DFT results

Crystal; Symmetry; System; Theory; Remark; Highest Γ-point phonon frequency [cm-1]; measured
ZnTe; F-43m; -; r²SCAN; without LO-TO splitting; 176; highest zone-centre phonon 177 cm⁻¹ (zinc blende, single crystal, 300 K, off-resonance Raman)
CNNbTa; P3m1, no. 156; -3.6% biaxial strain parallel to (10-10); GGA-PBEsol; without LO-TO splitting; 700; -
Ag6CS; P-6m2, no. 187; -; SevenNet-l3i5 (machine-learned potential); without LO-TO splitting; 447; -
Al2As5Ga4Sb; Pm, no. 6; -; PET-MAD-S 1.6 (machine-learned potential); without LO-TO splitting; 369; -
CsF6HfTl; P3m1, no. 156; -; WC; without LO-TO splitting; 586; -
2H delafossite copper indium oxide; -; +3.6% [11-20]/[0001] shear strain; PET-OMAD-S (machine-learned potential); without LO-TO splitting; 706; unstrained CuInO2 (3-layer polytype, R-3m): highest zone-centre phonon 678 cm⁻¹ (powder, Raman)
I6NiSn; R3, no. 146; -; DFT-LDA; without LO-TO splitting; 176; -
scandium niobate (ScNbO4); Cmmm, no. 65; -; GGA-PBEsol; without LO-TO splitting; 795; -
θ-CuGa2; -; +4.5% biaxial strain parallel to (001); PET-OMat-S (machine-learned potential); without LO-TO splitting; 222; -
lithium hydride (LiH); Fm-3m, no. 225; -2% biaxial strain parallel to (001); GGA-PBEsol; without LO-TO splitting; 710; unstrained LiH (Fm-3m): highest zone-centre phonon 592 cm⁻¹ (zone-centre TO phonon)
gold(I) bromide (AuBr); P42/ncm, no. 138; -; PBE+D4; without LO-TO splitting; 240; -
MgZnO2; R-3m; +2% uniaxial strain along [1-100]; GGA-PBEsol; without LO-TO splitting; 530; -
hexagonal zinc sulfide; -; +3.6% [11-20]/[1-100] shear strain; Stillinger-Weber (force field); without LO-TO splitting; 473; unstrained ZnS (F-43m): highest zone-centre phonon 277 cm⁻¹ (Raman scattering at room temperature)
ordered CsPbCl1.5I1.5; P-4m2, no. 115; -; PBE+D3(BJ); without LO-TO splitting; 210; -
alpha-molybdenum diboride; P6/mmm, no. 191; -2% biaxial strain parallel to (0001); PET-OMAD-S (machine-learned potential); without LO-TO splitting; 931; -
TaMo; Pm-3m; -; EAM (force field); without LO-TO splitting; 174; -